DFT results

| crystal | space group | case | theory | remark | result | expt. |
|---|---|---|---|---|---|---|
| cubic Mo6IrRh | Pm-3, #200 | - | r2SCAN meta-GGA | - | volume 15.3 Å³ per atom | - |
| hexagonal AlS | P63/mmc, #194 | - | DSH | - | computed smallest direct gap 3.565 eV | - |
| trigonal Mn4TaNbO9 | P3c1, #158 | - | GGA-PBEsol | - | formation energy -2.04 eV per atom | - |
| MoN | P63/mmc | +4.5% shear strain between [0001] and [11-20] | GGA-PBEsol | - | computed band gap 0.00 eV | unstrained MoN (phase not stated): band gap = 0 eV (a metal, no gap) |
| La2Si2O7 | C2/m | - | HSE12 | doubtful | hole mass (harmonic mean over directions) 1.172 m_e | - |
| trigonal Pb5CdSeTe5 | P3m1, #156 | -2.4% (0001) biaxial strain, out-of-plane dimension fixed | GLLB-SC | - | hole mass (harmonic mean over directions) 0.191 m_e | - |
| MgGa2SnN4 | Pmm2 | -1.2% uniaxial strain along [010] | GGA-PBEsol | - | energy relative to the unstrained cell 1.197 meV/atom; uniaxial stress, positive in tension -2.487 GPa | - |
| SrCu2GeTe4 | I-42m | - | GGA-PBEsol | - | density 5.909 g/cm³; mean distance to the nearest neighbour 2.698 Å; lattice constant a 7.123 Å; lattice constant c 8.837 Å; mean distance from the Te site to its 3 nearest neighbours 2.627 Å | - |
| orthorhombic YZn4Ga2 | Cmmm, #65 | under 5 GPa | MS1 | - | density of states within about 0.2 eV of the Fermi level 0.265 states/eV per atom | - |
| CdSr2RhO5 | Immm | - | PBEsol+SOC | - | density of states within about 0.2 eV of the Fermi level 0.310 states/eV per atom | - |
| orthorhombic Sr2CaBi2 | Cmc21, #36 | - | HSE06 hybrid DFT | - | electron effective mass 0.28 electron masses | - |
| tetragonal Mn2AgAl3 | P4/mmm, #123 | uniaxially strained by -3% along [001] | GGA-PBEsol | - | lattice constant a 2.804 Å; lattice constant c 10.37 Å; density 6.080 g/cm³; mean distance to the nearest neighbour 2.578 Å; shortest distance from Mn to its first shell of neighbours 2.527 Å; longest distance from Mn to its first shell of neighbours 2.804 Å | - |
| orthorhombic HfNb6C2N5 | Imm2, #44 | under 4 GPa | r2SCAN meta-GGA | - | longest distance from C to its first shell of neighbours 2.228 Å; change in volume -1.308 % | - |
| tetragonal BaMg2LaFe | P4/mmm, #123 | -1% (001) biaxial strain | PBEsol+DMFT | - | largest lasting moment of a d shell in the paramagnet 0.554 μB; largest instantaneous moment of a d shell 1.772 μB; mass enhancement of the quasiparticles 1.332 | - |
| rhombohedral CBrAs | R3m, #160 | -1.5% (0001) biaxial strain | rVV10 | - | volume 27.6 Å³ per atom | - |
| tetragonal Zr3GeO8 | I-42m, #121 | uniaxially strained by +1.6% along [001] | GGA-PBEsol | - | volume 10.9 Å³ per atom | unstrained Zr3GeO8 (I-42m): volume = 10.91 Å³/atom (diffraction) |
| monoclinic PdSeBr | C2/m, #12 | - | vdW-DF-cx | - | hole mass (harmonic mean over directions) 2.010 m_e | - |
| orthorhombic CsRb3Mn2Sb4 | Amm2, #38 | - | GGA-PBEsol | doubtful | density of states within about 0.2 eV of the Fermi level 0.555 states/eV per atom | - |
| tetragonal La3Mn2N3P2 | I4/mmm, #139 | - | GGA-PBEsol | - | formation energy -1.28 eV per atom | - |
| tetragonal Sc4RhAg3 | P4/mmm, #123 | - | rev-vdW-DF2 | - | density of states within about 0.2 eV of the Fermi level 0.891 states/eV per atom | - |
| monoclinic Hf2VS2Se4 | Cm, #8 | +2% (001) biaxial strain | vdW-DF2 | doubtful: the result may owe much to the strain of another method's geometry | density of states within about 0.2 eV of the Fermi level 0.499 states/eV per atom | - |
| monoclinic Fe2CuPdTe8 | C2/m, #12 | - | r2SCAN meta-GGA | - | computed band gap 0.00 eV | - |
| orthorhombic Al2Se3 | Pna21, #33 | uniaxially strained by +1.6% along [100] | r2SCAN meta-GGA | - | lattice constant a 6.669 Å; lattice constant b 10.95 Å; lattice constant c 12.18 Å; density 4.344 g/cm³; mean distance to the nearest neighbour 2.415 Å; shortest distance from Se to its first shell of neighbours 2.368 Å | unstrained Al2Se3 (defect wurtzite, P63mc): density = 3.91 g/cm³ |
| K2VI5Br | I4mm | - | DFT-LDA | - | magnetic moment 0.11 μB per atom | - |
| orthorhombic Ti2Cu3Ag3 | Pmm2, #25 | - | DFT-LDA | - | density of states within about 0.2 eV of the Fermi level 0.728 states/eV per atom | - |
| TiAgZn6 | P4/mmm | - | HSE06 hybrid DFT | doubtful: it includes the strain energy of another functional's geometry | formation energy -0.09 eV per atom | - |
| rhombohedral Ga7P2Bi4Sb | R3m, #160 | - | r2SCAN+SOC | doubtful: it includes the strain energy of another functional's geometry | formation energy -0.08 eV per atom | - |
| TiNiB | P-3m1 | - | GAM | - | density of states within about 0.2 eV of the Fermi level 0.540 states/eV per atom | - |
| tetragonal Ba4Zn6TlCdSn8 | I-42m, #121 | - | PET-OMat-S (machine-learned potential) | - | formation energy -0.39 eV per atom | - |
| rhombohedral NiCu4Al2 | R-3m, #166 | uniaxially strained by +0.8% along [11-20] | SevenNet-l3i5 (machine-learned potential) | - | volume 12.7 Å³ per atom | - |
| tetragonal SrPtGa2Si | I4mm, #107 | under 7.5 GPa | r2SCAN meta-GGA | - | volume 18.4 Å³ per atom | - |
| H8TiN2F6 | P-3m1 | - | HSE06+D3 | - | computed band gap 7.19 eV | - |